| Compound | Symmetry | Case | Theory | Remark | Result |
|---|---|---|---|---|---|
| BaMg8Zn4 (101) | No. 139 | - | DFT (r2SCAN) | - | r2SCAN molecular adsorption energy of CH4 -0.16 eV |
| MgNi2Si2 (001) | No. 63 | slab: large | RPBE | - | ΔE_CH* (RPBE) 2.54 eV |
| Sc11Ge10 | No. 139 | pH: 7 | a Pourbaix diagram (r2SCAN, with tabulated energies of ions and oxides) | - | Pourbaix decomposition energy at pH 7 and 0 V 2.42 eV per atom; proportion of atoms other than O and H forming aqueous or gaseous species at 0 V and pH 7 0.00 %; Pilling–Bedworth ratio for the O-containing solids formed at pH 7 and 0 V 1.5 |
| LiNbO3-type PbNiO3 | - | - | DFT (r2SCAN) | - | density 8.92 g/cc; energy relative to competing phases 11 meV atom⁻¹; E_coh per atom 4.28 eV per atom; total DOS at the Fermi energy 0.08 per eV per atom |
| ordered Ba0.25Ca0.75Ti2F10 (111) | No. 8 | - | DFT (r2SCAN) | perhaps lowered by a distortion | surface energy σ 0.22 J m-2 |
| RaZrO3 | No. 221 | - | DFT (r2SCAN) | - | calculated VBM–CBM gap 3.72 eV |
| Li6TeO6 | No. 148 | - | DFT (r2SCAN) | - | self-trapping energy of the electron polaron 0.79 eV; energy of the self-trapped electron level below the conduction band edge 2.37 eV; EST (electron localised on a metal or metalloid) 0.79 eV |
| ordered Ga0.5Al0.5Cl2 | No. 52 | - | hybrid DFT (HSE06) | - | calculated VBM–CBM gap 5.25 eV |
| Hf7RuO16 | No. 225 | - | r2SCAN0 | - | enthalpy of formation -3.44 eV per atom |
| B2 RhGa | - | - | r2SCAN+rVV10 | - | G 81 GPa; Young's modulus E 216 GPa |
| Rb2CuTaSe4 | No. 70 | - | DD-r2SCANH with spin-orbit coupling | - | excess of the smallest direct bandgap over the fundamental bandgap at the DD-r2SCANH level 0.15 eV |
| double perovskite Ba2MgMoO6 | - | - | r2SCAN+U | - | B0 134 GPa |
| Sr2SiS4 | No. 4 | - | r2SCAN+rVV10 | - | magnetic moment per atom 0.00 Bohr magnetons per atom |
| Zr8O7Se9 | R3 | no spin | r2SCANh | - | calculated VBM–CBM gap 2.20 eV |
| pyrochlore Hg2Ni2OF6 | - | - | r2SCAN+rVV10 | - | G 34 GPa; Young's modulus E 94 GPa |
| MnCo7 | No. 225 | - | DFT (r2SCAN) | - | enthalpy of formation 0.00 eV per atom |